{"formula": "LiFe2O3", "sg": "P-1", "xc": "r2SCAN+U", "net moment [μB/atom]": 0.0}
{"formula": "orthorhombic NaAgS", "sg": "Fddd", "xc": "r2SCAN meta-GGA", "net moment [μB/atom]": 0.0}
{"formula": "V6BAs2", "sg": "P-62m", "xc": "DFT (PBEsol)", "net moment [μB/atom]": 0.0}
{"formula": "orthorhombic CsRb3Se2", "sg": "Pmc2_1", "xc": "r2SCAN+rVV10", "net moment [μB/atom]": 0.0}
{"formula": "orthorhombic CeRhCu", "sg": "Pnma", "xc": "r2SCAN meta-GGA", "remark": "the magnetic order is undecided", "net moment [μB/atom]": 0.1}
{"formula": "cubic potassium hexabromoplatinate(IV)", "sg": "Fm-3m", "xc": "r2SCAN+D3", "net moment [μB/atom]": 0.0}
{"formula": "trigonal SrBi4Te4", "sg": "P-3m1", "xc": "r2SCAN+rVV10", "net moment [μB/atom]": 0.0}
{"formula": "tetragonal Fe2TaTe4", "sg": "I-42m", "xc": "r2SCAN meta-GGA", "net moment [μB/atom]": 0.0}
{"formula": "monoclinic ZnMoCl4", "sg": "C2/m", "xc": "r2SCAN+U+rVV10", "net moment [μB/atom]": 0.7}
{"formula": "orthorhombic Lu(OH)F2", "sg": "Pnma", "xc": "r2SCAN meta-GGA", "net moment [μB/atom]": 0.0}
{"formula": "monoclinic KBPO4F", "sg": "Cc", "xc": "r2SCAN0", "net moment [μB/atom]": 0.0}
{"formula": "NaNbF6", "sg": "P42nm", "xc": "DFT (PBE)", "net moment [μB/atom]": 0.0}
{"formula": "triclinic CaMn3B8O16", "sg": "P1", "xc": "r2SCAN+U", "remark": "the magnetic order is undecided", "net moment [μB/atom]": 0.2}
{"formula": "tetragonal EuRh2Si2", "sg": "I4/mmm", "observed": "saturation moment per atom 1.4 μB (tetragonal, single crystal, in a saturating field, SQUID magnetisation)", "xc": "r2SCAN meta-GGA", "net moment [μB/atom]": 0.0}
{"formula": "CsTiI3", "sg": "C2/m", "xc": "r2SCAN+U", "remark": "the magnetic order is undecided", "net moment [μB/atom]": 0.0}
{"formula": "rhombohedral TlIrSe2", "sg": "R-3m", "xc": "r2SCAN meta-GGA", "net moment [μB/atom]": 0.0}
{"formula": "monoclinic Rb7V2I5Br6", "sg": "C2/m", "xc": "r2SCAN+U", "net moment [μB/atom]": 0.0}
{"formula": "tetragonal LaAl4", "sg": "I4/mmm", "xc": "r2SCAN meta-GGA", "net moment [μB/atom]": 0.0}
{"formula": "orthorhombic Cr2SbPSe6", "sg": "Pmn2_1", "xc": "DFT (PBE)", "net moment [μB/atom]": 0.6}
{"formula": "SeOBr2", "sg": "C2/c", "xc": "r2SCAN+D4", "net moment [μB/atom]": 0.0}
{"formula": "hexagonal TiNiGa", "sg": "P6_3/mmc", "xc": "r2SCAN meta-GGA", "net moment [μB/atom]": 0.0}
{"formula": "cubic Na2BeCl4 (sodium tetrachloroberyllate)", "sg": "Fd-3m", "xc": "DFT (PBE)", "net moment [μB/atom]": 0.0}
{"formula": "orthorhombic BaSrZrO4", "sg": "Pbcm", "xc": "r2SCAN meta-GGA", "net moment [μB/atom]": 0.0}
{"formula": "Heusler ScNi2Sn", "sg": "Fm-3m", "xc": "BEEF-vdW", "net moment [μB/atom]": 0.0}